r2SCAN+D4 run on Lu4Se3S (space group Pm-3m), neutral Lu vacancy (V_Lu) (next to 2 S and 4 Se), relative to the pure elements, supercell of 32 atoms finished: defect formation enthalpy ΔH_f = -0.34 eV
hybrid DFT (HSE06) run on LaY5Sb6 (space group C2/m) finished: calculated energy band gap = 0.00 eV
DFT-PBEsol run on Sc3Pd2In3 (space group P-62m), Zn substituting for In, 1 in 9 finished: energy of substitution = 0.47 eV
DFT (r2SCAN) run on Mn2FeCoN4 (space group I-4), Cd atom occupying a Co lattice site (Cd_Co), 1 out of 4 finished: average DOS within approximately ±0.4 eV of the Fermi level = 0.640 states/eV per atom
hybrid DFT (HSE06) run on CaGeTe2 (space group R-3m), Sb atom occupying a Te lattice site (Sb_Te), 1 out of 14 (remark: doubtful: it includes the strain energy of another functional's geometry) finished: energy of substitution = 1.81 eV
mBEEF run on Hf2TiMoN2 (space group Amm2) finished: average DOS within approximately ±0.4 eV of the Fermi level = 0.504 states/eV per atom
r2SCAN+rVV10 run on spinel Mg2VO4, Cr atom occupying a Mg lattice site (Cr_Mg), 1 out of 16 finished: spin polarisation of the electronic states near the Fermi level = 100 %, total magnetic moment per cell = 12 Bohr magnetons, largest atomic spin magnetic moment = 2.663 Bohr magnetons
HISS run on Hg2Zn2STe3 (space group Cm) finished: calculated largest E_g near the Fermi energy = 0.956 eV, calculated gap between the highest occupied and lowest unoccupied levels = 0.956 eV
MACE-MPA-0 (machine-learned potential) run on Sr2Bi2O5 (space group P2_1/m), Zr atom occupying a Bi lattice site (Zr_Bi) (site 1 of 2), 1 out of 8 finished: energy of substitution = -4.81 eV
r2SCAN+D3(BJ)-ATM run on SrRuSb2 (100) (space group P4/nmm), film thickness 8.7 Å finished: average DOS within approximately ±0.2 eV of the Fermi level = 0.849 states/eV per atom
r2SCAN+rVV10 run on Cu2SnCl6 (space group R-3), nanosheet, 1-layer slab finished: calculated energy band gap = 1.05 eV
TM run on Ca4MgTe5 (space group R-3m), neutral Ca vacancy (site 2 of 2), 30-atom cell, from the pure elements finished: defect formation enthalpy ΔH_f = 5.29 eV
r2SCAN+rVV10 run on tetragonal LaVO4, Fe atom occupying a vanadium lattice site (Fe_V), 1 out of 6 finished: total magnetic moment per cell = 3 Bohr magnetons, largest atomic spin magnetic moment = 2.172 Bohr magnetons
DFT-PBEsol run on C11b Ti2Pd, vanadium atom occupying a Pd lattice site, 1 out of 9 finished: average DOS within approximately ±0.4 eV of the Fermi level = 0.916 states/eV per atom, spin polarisation of the electronic states near the Fermi level = -4.58 %, total magnetic moment per cell = 1.32 Bohr magnetons, largest atomic spin magnetic moment = 0.786 Bohr magnetons
DFT-PBEsol run on Ag5Cu2Au (space group Pmm2) finished: E_form = 0.02 eV per atom
DFT-PBEsol run on BaSrTe2 (11-20) (space group R-3m), film thickness 9.6 Å finished: surface energy = 0.58 J/m2
rev-vdW-DF2 run on FeTaTe3 (space group P2_1/m), nanosheet, 1-layer slab finished: E_vac − E_F = 4.92 eV
DFT-PBEsol run on Mg2NbPd3 (101) (space group P4/mmm), film thickness 8.5 Å finished: E_vac − E_F = 3.96 eV
hybrid DFT (HSE06) run on Bi2WO6 (space group Aea2) finished: calculated largest E_g near the Fermi energy = 3.551 eV, calculated gap between the highest occupied and lowest unoccupied levels = 3.551 eV
PET-OMat-S (machine-learned potential) run on In4AsSb3 (010) (space group C2/m), film thickness 8.3 Å finished: surface energy = 0.34 J/m2
DFT (r2SCAN) run on Hf2CSn (space group R3m), neutral Hf vacancy (V_Hf) (site 1 of 2), 28-atom simulation cell finished: mean radial shift ⟨Δr⟩ of the defect's first neighbours (negative if inward) = 0.100 angstrom, maximum displacement of a host atom from its unrelaxed position = 0.101 angstrom
DFT (r2SCAN) run on ZrIr2 (space group I41/amd), (001) surface, 6.2 Å film finished: average DOS within approximately ±0.2 eV of the Fermi level = 1.034 states/eV per atom
DFT (r2SCAN) run on NbRhP (space group Pnma), neutral P vacancy (V_P), 24-atom simulation cell finished: mean radial shift ⟨Δr⟩ of the defect's first neighbours (negative if inward) = -0.073 angstrom, maximum displacement of a host atom from its unrelaxed position = 0.180 angstrom
DFT (LDA) run on Ni2AuIn (100) (space group I-4m2), film thickness 5.7 Å (remark: doubtful) finished: average DOS within approximately ±0.2 eV of the Fermi level = 1.088 states/eV per atom
DFT-PBEsol run on Zr4FeCu3 (space group P4/mmm), neutral Cu vacancy (site 1 of 2), 32-atom cell, from the pure elements finished: defect formation enthalpy ΔH_f = 1.21 eV
DFT (r2SCAN) run on V3B2 (space group P4/mbm) finished: unit cell dimension a = 5.706 angstrom, c lattice constant = 3.011 angstrom, D_calc = 5.911 g/cc, average nearest-neighbor distance = 2.083 angstrom, smallest interatomic separation = 1.787 angstrom [observed: a = 5.746, c = 3.036 Å (diffraction), density = 5.787 g/cm³ (X-ray density)]
HSEsol run on ScOBr (space group Pmmn) (remark: doubtful) finished: m_e* = 1.51 m0
DFT (r2SCAN) run on MgNi5, (010)-oriented film, approximately 11 Å thick finished: average DOS within approximately ±0.2 eV of the Fermi level = 0.962 states/eV per atom, spin polarisation of the electronic states near the Fermi level = -70.46 %, largest atomic spin magnetic moment = 0.798 Bohr magnetons
hybrid DFT (HSE06) run on CdAl4Sb3AsSe (space group Pm) finished: optical absorption threshold at 10 per micron = 2.745 eV, 589 nm reflectivity = 31.50 %, 589 nm refractive index = 3.553, k (589 nm) = 0.123, 193 nm refractive index = 1.271, k (193 nm) = 2.596
DFT (r2SCAN) run on Mo2CrIr5 (space group Amm2), neutral Mo vacancy (V_Mo) (next to 2 Cr, 8 Ir and 2 Mo), relative to the pure elements, supercell of 32 atoms finished: defect formation enthalpy ΔH_f = 2.89 eV
TM run on Na4SnSe4 (001) (space group P-42_1c), film thickness 10.9 Å finished: electron affinity = 3.84 eV
MS-B86bl run on TiCu2Al (space group Fm-3m) finished: calculated energy band gap = 0.00 eV